Simulation summary

| formula | space group | case | method | remark | result | experiment |
|---|---|---|---|---|---|---|
| Li2SiTe3 | Imm2 | on the lattice of Li2GeTe3 | DFT-HSE06 | - | computed minimum direct band gap 0.885 eV | - |
| lead zinc selenide (Pb3ZnSe4) | No. 215 | - | DFT-HSE06 | - | computed minimum direct band gap 1.628 eV; median of the optical transition energies 4.750 eV | - |
| WGeO4 | No. 52 | (001) biaxial strain, ε = +1% | sX-LDA | - | computed minimum direct band gap 1.634 eV | - |
| indium gallium scandium antimonide (InGaSc5Sb7) | No. 160 | - | DFT-PBEsol | - | computed minimum direct band gap 0.294 eV | - |
| indium vanadate-III | - | (001) biaxial strain, ε = +3% | DD-r2SCANH | - | computed minimum direct band gap 5.982 eV | - |
| carbon dioxide | No. 136 | under 2 GPa | DSH | - | computed minimum direct band gap 12.30 eV | - |
| orthorhombic magnesium silicon nitride | No. 33 | uniaxial strain ε = -0.8% along [001] | DFT-r2SCAN | - | computed minimum direct band gap 5.284 eV | MgSiN2 (Pna21): smallest direct gap 6.35 eV (film, optical transmittance) |
| Li2CdGeSe3Te | No. 8 | - | evGW0@PBEsol | - | computed minimum direct band gap 2.192 eV | - |
| cesium hexafluoroiodate(V) | No. 166 | - | DFT-HSE06 | doubtful: two programs disagree under PBEsol | computed minimum direct band gap 5.348 eV; median of the optical transition energies 10.28 eV | - |
| Al2S3 | I41md | - | GW (G0W0@r2SCAN) | - | computed minimum direct band gap 5.094 eV | Al2S3 (P61): band gap 4.1 eV |
| lithium titanium niobium oxide (Li2Ti7Nb6O30) | No. 143 | - | DD-PBE0 | - | computed minimum direct band gap 4.047 eV | - |
| Na4MgSi2Se6 | No. 5 | uniaxial strain ε = -2% along [100] | MS1 | - | computed minimum direct band gap 3.555 eV | unstrained Na4MgSi2Se6 (C2): band gap 2.85 eV (UV-vis-NIR diffuse reflectance) |